Computed values

* palladium platinum boride (Pd$_{2}$PtB$_{2}$) [C2, no. 5]: r2SCAN unit-cell parameter a 9.081 Å, b-axis lattice constant 5.744 Å, lattice parameter c 5.402 Å, crystallographic density D$_{x}$ 11.74 g/cm^3, mean nearest-neighbour distance 2.142 Å, ∠(a, c) of the conventional cell 120.4 degrees
* intermetallic ScHfCoZn [P4mm, no. 99], (001)-layered antiferromagnetic order: PBEsol unit-cell parameter a 3.169 Å, lattice parameter c 6.506 Å, crystallographic density D$_{x}$ 8.840 g/cm^3, mean nearest-neighbour distance 2.718 Å
* Ca2Nb2SnGe [Cmcm], -1% uniaxial strain along [010]: r2SCAN unit-cell parameter a 5.845 Å, b-axis lattice constant 16.44 Å, lattice parameter c 5.841 Å, crystallographic density D$_{x}$ 5.411 g/cm^3, mean nearest-neighbour distance 2.901 Å, shortest center-to-vertex distance in the Sn coordination polyhedron 2.925 Å
* Ge$_{2}$Bi$_{2}$Te$_{5}$ [P1, no. 1]: HSE06 unit-cell parameter a 6.227 Å, b-axis lattice constant 7.519 Å, lattice parameter c 7.548 Å, crystallographic density D$_{x}$ 6.663 g/cm^3, mean nearest-neighbour distance 2.821 Å [observed: Ge2Bi2Te5 (trigonal, P-3m1): density = 7.28 g/cm³ (87 K, from X-ray cell)]
* Cu2GeO3 [Imm2]: r2SCAN unit-cell parameter a 2.998 Å, b-axis lattice constant 10.92 Å, lattice parameter c 4.341 Å, crystallographic density D$_{x}$ 5.789 g/cm^3, mean nearest-neighbour distance 1.822 Å
* C-type lutetium pyrosilicate: HSE06 unit-cell parameter a 6.774 Å, b-axis lattice constant 8.892 Å, lattice parameter c 4.737 Å, crystallographic density D$_{x}$ 6.167 g/cm^3, mean nearest-neighbour distance 1.734 Å, ∠(a, c) of the conventional cell 102.1 degrees [observed: a = 6.762, b = 8.835, c = 4.711 Å (293 K, X-ray diffraction, on the paper's own axes), density = 6.23 g/cm³ (thortveitite type, monoclinic)]
* C10H4Bi2S2 [P21/c]: r²SCAN+D3(BJ) unit-cell parameter a 3.529 Å, b-axis lattice constant 8.969 Å, lattice parameter c 16.28 Å, crystallographic density D$_{x}$ 3.945 g/cm^3, mean nearest-neighbour distance 1.383 Å, ∠(a, c) of the conventional cell 97.95 degrees
* BeHgGeSe$_{4}$ [I-4, no. 82]: r2SCAN unit-cell parameter a 5.724 Å, lattice parameter c 10.40 Å, crystallographic density D$_{x}$ 5.832 g/cm^3, mean nearest-neighbour distance 2.334 Å
* rock-salt indium monoselenide [Fm-3m, no. 225], 1.5 GPa: r2SCAN unit-cell parameter a 5.817 Å, crystallographic density D$_{x}$ 6.538 g/cm^3, mean nearest-neighbour distance 2.909 Å, mean distance between the selenium site and the 6 closest atoms 2.909 Å [observed: InSe (phase not stated) at ambient pressure: density = 5.55 g/cm³]
* In6N4PAs [P3m1], -1% biaxial strain in the (0001) plane: r2SCAN unit-cell parameter a 3.702 Å, lattice parameter c 18.93 Å, crystallographic density D$_{x}$ 6.287 g/cm^3, mean nearest-neighbour distance 2.230 Å, shortest center-to-vertex distance in the P coordination polyhedron 2.434 Å, first-shell P bond distance (max.) 2.567 Å
* Pb2Sn2ZnS5 [R3m]: PBEsol unit-cell parameter a 3.997 Å, lattice parameter c 49.37 Å, crystallographic density D$_{x}$ 6.398 g/cm^3, mean nearest-neighbour distance 2.788 Å
* Hf$_{2}$Zr$_{2}$S$_{7}$Se [P3m1, no. 156], under uniaxial strain of +1% in the [0001] direction: HSE06+D3 unit-cell parameter a 3.651 Å, lattice parameter c 24.48 Å, crystallographic density D$_{x}$ 4.952 g/cm^3, mean nearest-neighbour distance 2.555 Å, shortest center-to-vertex distance in the Zr coordination polyhedron 2.541 Å, first-shell Zr bond distance (max.) 2.672 Å
* In$_{3}$Ga$_{2}$BSb$_{6}$ [P3m1, no. 156], +2% (11-20) biaxial strain: r2SCAN unit-cell parameter a 4.447 Å, lattice parameter c 22.16 Å, crystallographic density D$_{x}$ 5.456 g/cm^3, mean nearest-neighbour distance 2.646 Å, shortest center-to-vertex distance in the In coordination polyhedron 2.782 Å, first-shell In bond distance (max.) 2.870 Å
* C$_{10}$H$_{10}$F$_{6}$IN$_{2}$P [C2/m, no. 12], -1.5% (100) biaxial strain: r²SCAN+D3(BJ) unit-cell parameter a 13.76 Å, b-axis lattice constant 6.480 Å, lattice parameter c 8.037 Å, crystallographic density D$_{x}$ 2.065 g/cm^3, mean nearest-neighbour distance 1.262 Å, shortest center-to-vertex distance in the P coordination polyhedron 1.617 Å [observed: C10H10F6IN2P (C2/m): a = 13.683, b = 6.749, c = 8.405 Å (single crystal, 170 K, single-crystal X-ray diffraction, on the paper's own axes)]
* tin(II) sulfide (SnS) [P2$_{1}$/m, no. 11]: r²SCAN+rVV10 unit-cell parameter a 4.254 Å, b-axis lattice constant 4.016 Å, lattice parameter c 5.979 Å, crystallographic density D$_{x}$ 5.160 g/cm^3, mean nearest-neighbour distance 2.625 Å, ∠(a, c) of the conventional cell 108.2 degrees [observed: SnS (Pnma): density = 5.08 g/cm³ (288 to 298 K)]
* sodium zinc phosphide (Na$_{4}$ZnP$_{2}$) [R-3m, no. 166]: r2SCAN unit-cell parameter a 4.957 Å, lattice parameter c 24.40 Å, crystallographic density D$_{x}$ 2.104 g/cm^3, mean nearest-neighbour distance 2.600 Å